Calculated properties

| compound | space group | method | volume [Å³ per atom] | observed |
|---|---|---|---|---|
| CuSbS3 | C2/m | hybrid DFT (HSE06) | 26.7 | - |
| FeCoNi6 | Cmcm, #63 | SevenNet-0 (machine-learned potential) | 11.0 | - |
| VHfTaO6 | P4_2nm, #102 | DFT-PBEsol | 11.4 | - |
| Pd2Ge2S4TeSe | Cm, #8 | vdW-DF-cx | 22.7 | - |
| copper(I) tetrabromoaluminate | C2, #5 | DFT (LDA) | 26.0 | CuAlBr4 (P-42c): volume = 29.04 Å³/atom (293 K, diffraction) |
| Ga2GeS | I-42d, #122 | mBEEF | 22.2 | - |
| Ti3VC3 | Cmcm | PET-MAD-S 1.6 (machine-learned potential) | 11.1 | - |
| InPS | P21/m | DFT-PBEsol | 20.0 | - |
| Zr5NbB5 | C2/m | hybrid DFT (HSE06) | 15.2 | - |
| Nb5Ru6Pt | Immm, #71 | DFT-PBEsol | 15.3 | - |
| BiSbSeTe2 | P2/m | r2SCAN+D3(BJ) | 32.0 | - |
| La6NbO12 | R-3 | r2SCAN+D3(BJ)-ATM | 16.0 | - |